Computed values

With vdW-DF, we obtain for NbSiC2 (space group R3m) a computed electronic band gap of 0.00 eV. Calculations on Ca8Sb4OH2 (space group I4/mmm) with GGA-PBEsol yield a formation enthalpy of -1.28 eV per atom. With MACE-MPA-0 (machine-learned potential), we obtain for CoPtPdMn (space group Pmmm) (-2.4% uniaxial strain along [010], other dimensions held) an E(ε) − E(0) of 6.578 meV/atom and a uniaxial stress (tension positive) of -6.321 GPa. Calculations on Mg2EuSb2 (space group P-3m1) (under 6 GPa) with PBEsol+U yield a maximum atom-resolved spin moment of 6.739 Bohr magnetons. Calculations on KCrO2 (potassium chromite) (space group R-3m) with WC+U (remark: not the ground state) yield a maximum atom-resolved spin moment of 2.736 Bohr magnetons. With RPBE, we obtain for RuNbB (space group P-62m) (+3% uniaxial strain parallel to [11-20]) a density of states within about 0.2 eV of the Fermi energy of 0.667 states/eV per atom. Calculations on ZrSiC2 (space group P3m1) with PET-OMat-S (machine-learned potential) (remark: without LO-TO splitting) yield a top zone-centre optical mode of 781 cm⁻¹. Calculations on LaP3O8 (space group Cm) with GGA-PBEsol (remark: doubtful) yield a me* of 4.57 m_0. With r2SCAN+rVV10, we obtain for Se (elemental selenium) (space group P3121) (-1.5% biaxial strain parallel to (0001)) a min. optical phonon freq. at Γ (imag. as negative) of 113.1 cm⁻¹. With GGA-PBEsol, we obtain for Al2CoRu (space group I4/mmm) (+2% axial strain along [100] at fixed cross-section) a computed electronic band gap of 0.00 eV. Calculations on ZnSnO2 (space group Pm) (under 0.5 GPa) with rev-vdW-DF2 yield an average volume per atom of 18.2 Å³/atom. Calculations on ordered In0.5Ga0.5S (space group R3m) with r2SCAN+D3(BJ)-ATM yield a me* of 0.20 m_0. Calculations on MoTa (space group Pm-3m) with GGA-PBE yield an average volume per atom of 16.8 Å³/atom. With HSE06@PBE, we obtain for NbTaLi2O6 (space group R3) a computed electronic band gap of 6.02 eV. Calculations on spinel trisilicon tetranitride with PET-OMAD-S+D3(BJ) (machine-learned potential) yield an average volume per atom of 8.2 Å³/atom. In experiments on Si3N4 (P63/m), the volume is 10.40 Å³/atom (295 K, diffraction). With GGA-PBEsol, we obtain for SnPb4S4Te (space group R3m) (+4.5% axial strain along [010] at fixed cross-section) (remark: doubtful: the gap is so narrow that the bands may be crossed or inverted) a computed electronic band gap of 0.11 eV. Calculations on berlinite-type gallium(III) phosphate (+2% biaxial strain parallel to (0001)) with GGA-PBE (remark: doubtful) yield a reciprocal of the direction-averaged inverse hole effective mass of 5.411 m_0. With PBE0@PBE, we obtain for Bi2Ca4O (space group I4/mmm) (+1.5% uniaxial strain parallel to [001]) a computed electronic band gap of 2.28 eV. Calculations on Zr2Hf2N3 (space group R3m) with PET-OMAD-S (machine-learned potential) yield a min. optical phonon freq. at Γ (imag. as negative) of 73.64 cm⁻¹. Calculations on Mo3WS7Te (space group P3m1) with GFN1-xTB (tight binding) yield an average volume per atom of 17.7 Å³/atom. Calculations on ZnGe2SnTe5 (space group P3m1) with rev-vdW-DF2 yield a formation enthalpy of -0.13 eV per atom. Calculations on SnGeSi4N8 (space group Pm) with r²SCAN yield an average volume per atom of 11.6 Å³/atom. With GGA-PBE, we obtain for Hf2ZrTiO8 (space group I-42m) (+1% biaxial strain in the (001) plane) an out-of-plane strain normal to (001) of -0.595 %. Calculations on Mg6O5S (space group P2/m) with GGA-PBEsol yield a formation enthalpy of -2.43 eV per atom.